First-principles data

Experiment gives SnO2 (rutile, P42/mnm) a band gap of 3.59 eV (direct forbidden). At the HSE06 level, tin dioxide (Pnma) shows a calculated minimum vertical gap between the valence and conduction bands of 3.28 eV.
According to r2SCAN+U, potassium tetrafluoronickelate(II) (I4/mmm) has a calculated minimum vertical gap between the valence and conduction bands of 5.28 eV.
At the HSE06 level, NaH (P63/mmc) shows a calculated minimum vertical gap between the valence and conduction bands of 5.09 eV.
According to HSE06, Rb$_{3}$Ga$_{5}$Al$_{4}$ (I$\bar{4}$m2) has a calculated minimum vertical gap between the valence and conduction bands of 0.55 eV.
When Cu3NbSe4 (P-43m) is measured, the smallest direct gap is 2.45 eV (powder, optical absorption). According to HSE06, sulvanite-type copper niobium selenide has a calculated minimum vertical gap between the valence and conduction bands of 2.79 eV and a mass per unit volume of 5.27 g/cm³.
According to HSE06, Ba$_{2}$SrTaO$_{5}$(OH) (P1) has a calculated minimum vertical gap between the valence and conduction bands of 5.67 eV.
According to HSE06, LiMgAlSe$_{3}$ (Cm) has a calculated minimum vertical gap between the valence and conduction bands of 3.18 eV, a mass per unit volume of 3.37 g/cm³ and a signed distance to the hull of all other phases (positive above) of 25 meV atom⁻¹.
At the r2SCANh level, Ge2SbP3 (Pnma) shows a calculated minimum vertical gap between the valence and conduction bands of 2.07 eV and a mass per unit volume of 3.99 g/cm³.
According to HSE06, AgZnF3 (R-3c) has a calculated minimum vertical gap between the valence and conduction bands of 3.95 eV, a mass per unit volume of 5.97 g/cm³ and a signed distance to the hull of all other phases (positive above) of -3 meV atom⁻¹.
According to r2SCAN+rVV10, RbInSBr2 (Cmce) has a calculated minimum vertical gap between the valence and conduction bands of 3.03 eV.
Measurements on CuBr (F-43m) find a band gap of 3.08 eV. At the HSE06 level, CuBr (Cmcm) shows a calculated minimum vertical gap between the valence and conduction bands of 2.68 eV.
According to HSE06, Be2P2Se6 (R-3) has a calculated minimum vertical gap between the valence and conduction bands of 2.25 eV.